{"formula": "Se", "sg": "C2/m, #12", "case": "P = 8 GPa", "xc": "rVV10", "remark": "doubtful: the k-mesh, or the interpolation on it, may be too coarse", "average volume per atom [Å^3/atom]": 22.1, "observed": "Se (P21/c) at ambient pressure: volume 30.13 Å³/atom (diffraction)"}
{"formula": "Au2ClF3", "sg": "P-1", "xc": "PBEsol+D3", "calculated energy gap [eV]": 0.34}